Simulation summary

europium orthoniobate (EuNbO$_4$) (I4$_1$/amd, tetragonal) / DFT-r2SCAN / ρ 5.63 g cm⁻³ / energy relative to competing phases 128 meV/atom / E$_{coh}$ 6.36 eV per atom
ScW$_3$B$_4$ (Pmm2, orthorhombic) / DFT-r2SCAN / shear modulus μ 206.9 GPa / elastic modulus 497 GPa
Li2PbOs2O7 (I4/mmm) / DFT-r2SCAN / ρ 8.80 g cm⁻³ / energy relative to competing phases 68 meV/atom / E$_{coh}$ 4.92 eV per atom
Au$_4$TeI$_2$ (C2/m, monoclinic) / r2SCAN+D4 / magnetization M 0.00 μ_B/atom
Ca2TiF6 (I4/mmm) / DFT-r2SCAN / max. atomic moment 1.49 μ_B / magnetisation μ$_{0M}$ 0.20 T / lowest energy among non-FM spin configurations, referenced to FM 0.0 meV per magnetic atom
NaLaSe2 (R-3m) / DFT-r2SCAN / energy required to release solid Se 3.38 eV per atom / weight loss as selenium in the first decomposition step 12.3 %
Sc$_2$Pt (I4/mcm, tetragonal) / DFT-PBE / E$_f$ -0.87 eV per atom
La$_2$Be$_2$MnO$_7$ (P2$_1$2$_1$2, orthorhombic) / r2SCAN+U (remark: the magnetic order is undecided) / max. atomic moment 2.41 μ_B / magnetisation μ$_{0M}$ 0.24 T / lowest energy among non-FM spin configurations, referenced to FM 0.0 meV per magnetic atom
KNaS (Pnma, orthorhombic) / DFT-r2SCAN / volume 24.9 Å³/atom
LaPt$_4$Si$_2$ (Cmmm, orthorhombic), no spin / DFT-PBE / volume 17.7 Å³/atom
KVN$_2$ (I$\bar{4}$2d, tetragonal) / DFT-r2SCAN / volume 15.9 Å³/atom
SrNi2B2C (I4/mmm) / DFT-PBE / magnetization M 0.00 μ_B/atom
Li$_4$Ni$_3$O$_6$ (C2/m, monoclinic) / DFT-r2SCAN / magnetization M 0.00 μ_B/atom
TlPt2Se3 (R-3m) / r2SCAN+rVV10 / volume 23.8 Å³/atom
Pt$_2$RhSi (C2/m, monoclinic) / DFT-r2SCAN / magnetization M 0.00 μ_B/atom
GdPd$_2$In (Fm$\bar{3}$m, cubic) / DFT-PBE / volume 20.1 Å³/atom [observed: volume 19.27 Å³/atom (diffraction)]